Calculated properties

At the DFT-r2SCAN level, NiZnSi2O6 (space group C2/c, no. 15) shows a net moment of 0.20 μB/atom.

According to RPBE, GaAl2N3 (space group Pm, no. 6) (+1% uniaxial strain along [010]) has a calculated smallest direct gap of 3.054 eV. Measurements on GaAl2N3 (alloy, P63mc) find a band gap of 4.87 eV (film, optical transmittance and reflectance).

According to DFT-PBE, Ti3MoSi4 (space group Pm, no. 6) has a density of states within about 0.2 eV of the Fermi level of 0.606 states/eV per atom.

At the GFN1-xTB (tight binding) level, In2GaAlN4 (space group Pm, no. 6) (+3% biaxial strain in the (010) plane) shows an energy relative to the unstrained cell of 12.46 meV/atom and a mean in-plane stress, positive in tension of 4.412 GPa.

At the DFT (LDA) level, ZrTiCo2Bi2 (space group P-4m2, no. 115) (on the lattice of ZrTiCo2Sb2) shows a calculated band gap of 0.99 eV.

At the DFT-PBE level, TiW6 (space group Fmmm, no. 69) shows a lattice constant a of 3.183 Å, a lattice constant b of 4.519 Å, a lattice constant c of 31.46 Å, a density of 16.89 g/cm³ and a mean distance to the nearest neighbour of 2.748 Å.

At the PBE+D3(BJ) level, WSSe (space group P-3m1) (-2.4% biaxial strain in the (0001) plane) shows an energy relative to the unstrained cell of 19.04 meV/atom and a mean in-plane stress, positive in tension of -7.019 GPa.

According to DFT-PBE, MgIn (space group P-6m2, no. 187) (remark: without LO-TO splitting) has a top optical phonon of 217 cm-1.

According to DFT-r2SCAN, GeSi5 (space group Imm2, no. 44) has a volume of 20.5 Å³/atom.

At the DFT-r2SCAN level, B2 RuSc shows an energy of formation of -0.57 eV/atom. Measurements on it find a formation enthalpy of -89 kJ/mol (give or take 0.023, by direct synthesis calorimetry).

According to SevenNet-l3i5 (machine-learned potential), MoWN2 (space group P-6, no. 174) has an energy of formation of -0.21 eV/atom.

At the DFT-r2SCAN level, RbFeSnO4 (space group P31c, no. 159) shows a largest spin moment on one atom of 4.010 μB.

According to HSE06@PBE, a sheet of GeS (-1.2% biaxial strain in its plane) has a calculated band gap of 1.66 eV.

At the SCAN level, Mn2ReCSn (space group P4/mmm, no. 123) (+0.5% biaxial strain in the (001) plane) shows a net moment of 1.02 μB/atom.

At the DFT-PBEsol level, rock-salt hafnium(IV) carbide (space group Fm-3m, no. 225) shows a lattice constant a of 4.605 Å, a density of 12.96 g/cm³ and a mean distance to the nearest neighbour of 2.303 Å. When HfC (Fm-3m) is measured, a = 4.636 Å (B1 (NaCl), MC_x) and the density is 12.7 g/cm³ (cubic).

According to SevenNet-0 (machine-learned potential), TaW3 (space group Cmmm, no. 65) has a volume of 16.7 Å³/atom.